First-principles data

| Compound | Space group | Case | Theory | Cell volume per atom [Å3/atom] | measured |
|---|---|---|---|---|---|
| rhombohedral antimony | R-3m, rhombohedral | under biaxial strain of -1% in the (10-10) plane | PBEsol | 29.5 | unstrained Sb (R-3m): volume 30.14 Å³/atom (diffraction) |
| galena (PbS) | Fm-3m | - | PBE | 27.0 | volume 25.91 Å³/atom (150 K, diffraction) |
| CrB-type niobium monoboride | Cmcm, orthorhombic | - | RPBE | 11.6 | volume 11.39 Å³/atom (diffraction) |
| Ti2NbCN2 | P3m1, trigonal | - | PBEsol | 9.9 | - |
| TiIn3N4 | Pm-3m, cubic | - | LDA | 11.6 | - |
| fluorite-type LaH2 | Fm-3m | +3% biaxial strain in the (001) plane | PBE | 15.5 | unstrained LaH2 (Fm-3m): volume 15.00 Å³/atom (diffraction) |
| B2PSb | R3m, rhombohedral | - | MACE-MPA-0+D3(BJ) (machine-learned potential) | 14.7 | - |
| Ta2GeSi3 | P4mm, tetragonal | - | PBEsol | 14.8 | - |